First-principles data

Crystal; Space group; System; Functional; Remark; Result; experiment
BeZn2Te3; Imm2; -; DFT (PBEsol); -; volume 25.9 Å³/atom; -
ordered BeHg₂Se₂.₅Te₀.₅; No. 156; -; HSE12s; -; calculated band gap 0.00 eV; -
L12 ZrPt3; Pm-3m; -1.5% biaxial strain in the (001) plane; DFT (PBEsol); -; lowest optical phonon at the zone centre (negative if imaginary) 112.3 cm⁻¹; -
Hf2ZrNbN4; P-6m2; -; r2SCAN meta-GGA; -; volume 11.5 Å³/atom; -
ordered Cd₀.₆Hg₀.₄S₀.₈Se₀.₂; No. 160; -; r2SCAN meta-GGA; -; electron effective mass 0.07 m_e; -
ordered Si₀.₅Ge₀.₅N; No. 31; -; r2SCAN meta-GGA; -; static dielectric constant 8.7; -
AlGaTe₅; No. 82; -; r2SCAN meta-GGA; without LO-TO splitting; highest zone-center phonon 326 cm-1; -
KTe; P63/mmc; -; DFT-LDA; -; volume 37.6 Å³/atom; volume 42.70 Å³/atom (diffraction)
AsLiRhSc; No. 216; -; PBEsol on HSE06 bands+SOC; -; "electron mobility at 300 K (mean over directions) 51.22 cm²/(V s); hole mobility at 300 K (mean over directions) 185.9 cm²/(V s)"; -
GaTiZnZr; No. 119; -; DFT-LDA; -; volume 15.9 Å³/atom; -
Hg₄PbSe₄Te; No. 119; -; GW (G₀W₀@HSE06); -; calculated band gap 0.48 eV; -
stannite Ag₂CdS₄Sn; -; -; DFT-LDA; -; formation energy -0.40 eV/atom; Ag2CdS4Sn (phase not stated): formation enthalpy -383.3 kJ/mol (298 K)
GeP; No. 160; -; HSE06 hybrid DFT; doubtful; calculated smallest direct gap 1.719 eV; GeP (C2/m): band gap 0.9 eV
Ti4Ta4SiGe3; Amm2; +2.4% biaxial strain in the (100) plane; DFT (PBEsol); -; "longest distance from Ge to its first shell of neighbours 2.796 Å; strain normal to the (100) plane -0.925 %"; -
AlNbO₆Sr₂; No. 87; -; r2SCAN meta-GGA; doubtful; formation energy -3.30 eV/atom; -
rock-salt SnTe; Fm-3m; +1% biaxial strain in the (111) plane; DFT (PBEsol); -; "energy relative to the unstrained cell 1.162 meV/atom; mean in-plane stress, positive in tension 0.680 GPa"; -
AgInMn₂Te₄; No. 121; +1.5% isotropic strain within the (001) plane; MACE-MPA-0+D3(BJ) (machine-learned potential); -; volume 32.3 Å³/atom; -
Ag₂HgSe₄; No. 88; -; DFT (PBEsol); -; formation energy 0.01 eV/atom; -
ordered Sn₀.₇₅Ge₀.₂₅O₂; No. 115; +2% isotropic strain within the (110) plane; PET-OMat-S+D3(BJ) (machine-learned potential); -; volume 13.4 Å³/atom; -
Y2HfInN; P4/mmm; -; r2SCAN meta-GGA; -; "lattice constant a 4.845 Å; lattice constant c 4.409 Å; density 7.784 g/cm³; mean distance to the nearest neighbour 2.506 Å"; -
CsSbZn; No. 194; -; r2SCAN meta-GGA; -; formation energy -0.51 eV/atom; -
Al₂S₄Zn; No. 166; -; MACE-MPA-0+D3(BJ) (machine-learned potential); -; lowest optical phonon at the zone centre (negative if imaginary) 53.30 cm⁻¹; -
Rh3P3I5Cl; P31m; -; r²SCAN+D3(BJ); -; "density 5.969 g/cm³; mean distance to the nearest neighbour 2.450 Å; lattice constant a 6.389 Å; lattice constant c 8.432 Å; mean distance from Cl to its nearest neighbour 2.580 Å; mean distance from I to its nearest neighbour 2.553 Å"; -
Cd₃SSeTe; No. 20; -; revPBE0; -; volume 30.3 Å³/atom; -
ZrMoSe4; C2/m; -; r2SCAN meta-GGA; doubtful: it includes the strain energy of another functional's geometry; formation energy -0.98 eV/atom; -
O₈SnTi₃; No. 71; -; HSE06 hybrid DFT; -; calculated band gap 3.42 eV; -
Cu₂LaNi₃; No. 191; -; r²SCAN+rVV10; -; density of states within about 0.2 eV of the Fermi level 0.546 states/eV per atom; -
S₅SeSn₃; No. 157; +1.5% biaxial (0001) strain at constant perpendicular cell length; rVV10; without LO-TO splitting; highest zone-center phonon 294 cm-1; -
CuO₆V₂; No. 2; -; r2SCAN meta-GGA; -; volume 12.3 Å³/atom; -
chalcopyrite CdGeP₂; No. 122; -; MACE-MPA-0 (machine-learned potential); -; volume 23.2 Å³/atom; volume 22.15 Å³/atom (diffraction)
ScTiCo2; I4/mmm; -; vdW-DF-C09; -; "density of states within about 0.4 eV of the Fermi level 0.834 states/eV per atom; spin polarisation near the Fermi level 10.16 %; largest spin moment on one atom 0.562 μB"; -
ordered Sc₀.₂₅In₀.₅Al₀.₂₅N; No. 65; -1% [001] uniaxial strain; DFT (PBEsol); -; calculated band gap 1.07 eV; -